| Crystal | Space group | Method | Volume [Å³/atom] | measured |
|---|---|---|---|---|
| Ta4GaTe4Se4 | F-43m | r²SCAN | 25.3 | volume 24.51 Å³/atom (295 K, diffraction) |